First-principles data

We ran LAK on jeppeite (potassium hexatitanate) and found that its formation energy per atom is -3.2 eV atom⁻¹.
When orthorhombic thallium tetrathiophosphate (Tl$_3$PS$_4$) in Pnma, No. 62 is calculated with r2SCANh, the formation energy per atom is -0.5 eV atom⁻¹.
We ran r2SCAN+rVV10 on CsOs2O6 in Fd-3m and found that its formation energy per atom is -1.4 eV atom⁻¹.
When TbInO3 in P63cm is calculated with r2SCAN0, the formation energy per atom is -2.9 eV atom⁻¹.
When cristobalite-like boron orthophosphate is calculated with r2SCAN+rVV10, the formation energy per atom is -2.5 eV atom⁻¹.
We ran PBE+D3 on γ-copper monobromide and found that its formation energy per atom is -0.1 eV atom⁻¹. Experimentally, it has a formation enthalpy of -104.6 kJ/mol, or -0.5421 eV/atom (sphalerite).
When orthorhombic Cs1 Se3 Y1 Zn1 in Cmcm, No. 63 is calculated with RPBE, the formation energy per atom is -1.4 eV atom⁻¹.
We ran r2SCAN+rVV10 on orthorhombic lead hafnium oxide (PbHfO$_3$) in Pbam, No. 55 and found that its formation energy per atom is -2.8 eV atom⁻¹.
We ran vdW-DF-cx on orthorhombic Lu1 Ni1 in Pnma, No. 62 and found that its formation energy per atom is -0.5 eV atom⁻¹. Experiment gives Lu1 Ni1 (Pnma) a formation enthalpy of -94.59 kJ/mol (powder, high-temperature direct synthesis calorimetry).
We ran optB88-vdW on rock-salt SrTe in Fm-3m and found that its formation energy per atom is -1.9 eV atom⁻¹.
When Heusler Co2MnSi in Fm-3m is calculated with GGA-PBE, the formation energy per atom is -0.4 eV atom⁻¹. As measured, it has a formation enthalpy of -0.439 eV per atom (at 298 K, by direct synthesis calorimetry).
When cubic potassium cadmium cyanide (K$_2$Cd(CN)$_4$) in Fd$\bar{3}$m, No. 227 is calculated with HSE06 hybrid DFT, the formation energy per atom is -0.1 eV atom⁻¹.
We ran LAK on SrCu2O2 in I41/amd and found that its formation energy per atom is -1.6 eV atom⁻¹.
When delafossite copper indium oxide is calculated with GGA-PBE, the formation energy per atom is -1.1 eV atom⁻¹.
We ran r2SCANh on cubic La2O3 in Ia-3 and found that its formation energy per atom is -3.7 eV atom⁻¹. Measurements on La2O3 (A-type, P-3m1) find a formation enthalpy of -1794 kJ/mol.
We ran PBE0 on Cr2(SO4)3 in R-3 and found that its formation energy per atom is -1.7 eV atom⁻¹. Measurements on it find a formation enthalpy of -695.7 kcal/mol (298 K).
We ran optB88-vdW on trigonal iron diiodide (FeI$_2$) in P$\bar{3}$m1, No. 164 and found that its formation energy per atom is -0.1 eV atom⁻¹. As measured, FeI2 (P-3m1) has a formation enthalpy of -113 kJ/mol, or -0.3904 eV/atom (298 K).
We ran B3LYP on zincblende beryllium monosulfide in F$\bar{4}$3m, No. 216 and found that its formation energy per atom is -1.3 eV atom⁻¹. Experimentally, it has a formation enthalpy of -233.9 kJ/mol (298 K).
We ran optB86b-vdW on cubic dithulium trisulfide (Tm$_2$S$_3$) in Ia$\bar{3}$, No. 206 and found that its formation energy per atom is -2.2 eV atom⁻¹.
We ran SCAN on orthorhombic osmium sesquisilicide (Os$_2$Si$_3$) in Pbcn, No. 60 and found that its formation energy per atom is -0.5 eV atom⁻¹. Measurements on it find a formation enthalpy of -49.5 kcal/mol (298 K).
When SbF3 in Ama2 is calculated with HSE06 hybrid DFT, the formation energy per atom is -2.4 eV atom⁻¹. Measurements on it find a formation enthalpy of -915.5 kJ/mol (orthorhombic, 298 K).
When monoclinic Cl1 Nb1 O8 Pb2 Se2 in P2$_1$, No. 4 is calculated with GGA-PBEsol, the formation energy per atom is -1.5 eV atom⁻¹.
We ran optB86b-vdW on C14 HfAl$_2$ in P6$_3$/mmc, No. 194 and found that its formation energy per atom is -0.4 eV atom⁻¹.
We ran HSE06 hybrid DFT on CsSmCdSe3 in Cmcm and found that its formation energy per atom is -1.6 eV atom⁻¹.